Computed values

In the lab, unstrained SrTiO3 (perovskite, Pm-3m) shows a smallest direct gap of 3.75 eV (ellipsometry). Within DFT (PBEsol), cubic strontium titanium trioxide (+1% equibiaxial strain in (110)) is found to have a calculated minimum direct band gap of 2.049 eV.
Within HSE03, a 2D slab of S1 Se1 Zr1 is found to have a calculated minimum direct band gap of 1.433 eV.
magnesium zinc oxide (Mg2ZnO3) in I4/mmm, tetragonal (uniaxial strain ∥ [100]: +0.8%) was studied in DFT (PBEsol), where its calculated minimum direct band gap equals 3.257 eV.
cubic lead(II) titanate was studied in GW (G0W0@PBE), where its calculated minimum direct band gap equals 3.064 eV.
Within PBE0, InAlPAs in Pmm2 (+4.5% shear strain between [100] and [001]) is found to have a calculated minimum direct band gap of 2.461 eV.
Within DFT-LDA, 2H-CuInO2 in P63/mmc (-3.6% biaxial strain in the (0001) plane, other dimensions held) is found to have a calculated minimum direct band gap of 1.091 eV.
C2 Na1 O6 Y1 in C2, monoclinic (uniaxial strain ∥ [100]: +1.6%) was studied in HSE06@PBE, where its calculated minimum direct band gap equals 6.765 eV.
HfCl4 in P2/c was studied in PBE0@PBE, where its calculated minimum direct band gap equals 6.253 eV.
In experiments on GaN (P63mc), the band gap is 3.4 eV (wurtzite, at Γ). α-gallium mononitride was studied in HSE06@PBE, where its calculated minimum direct band gap equals 2.919 eV.
In the lab, S1 Se1 W1 (alloy, P63/mmc) shows an optical gap of 1.77 eV (1 layer, micro-photoluminescence peak). Within r2SCAN+rVV10, S1 Se1 W1 in P-3m1, trigonal (uniaxial strain ∥ [1-100]: +2.4%, transverse dimensions constant) is found to have a calculated minimum direct band gap of 1.682 eV.
As measured, Si3N4 (c (cubic), Fd-3m) has a band gap of 4.8 eV. β-trisilicon tetranitride (P63/m before relaxation) was studied in PBE+D3, where its calculated minimum direct band gap equals 4.522 eV.
When CuNbO3 (C2/m) is measured, the smallest direct gap is 2.09 eV (powder, diffuse reflectance). Within DFT (PBEsol), copper niobium oxide (CuNbO3) in Cc, monoclinic is found to have a calculated minimum direct band gap of 1.225 eV.
Na2 O6 Sb1 Ta1 in Fm-3m, cubic (pressure: 12 GPa) was studied in HSEsol, where its calculated minimum direct band gap equals 5.495 eV.
As measured, Ga0.75In0.25Sb (alloy, F-43m) at ambient pressure has a band gap of 0.5 eV (polycrystal, 300 K, electrical and optical). indium gallium antimonide (InGa3Sb4) in R3m, rhombohedral (pressure: 2 GPa) was studied in HSE06 hybrid DFT, where its calculated minimum direct band gap equals 0.368 eV.
Within PBE0@PBE, Al4S3Se3 in P2/m is found to have a calculated minimum direct band gap of 2.009 eV.
molybdenum tungsten selenide (Mo3WSe8) in Imm2, orthorhombic was studied in DFT-LDA, where its calculated minimum direct band gap equals 1.224 eV.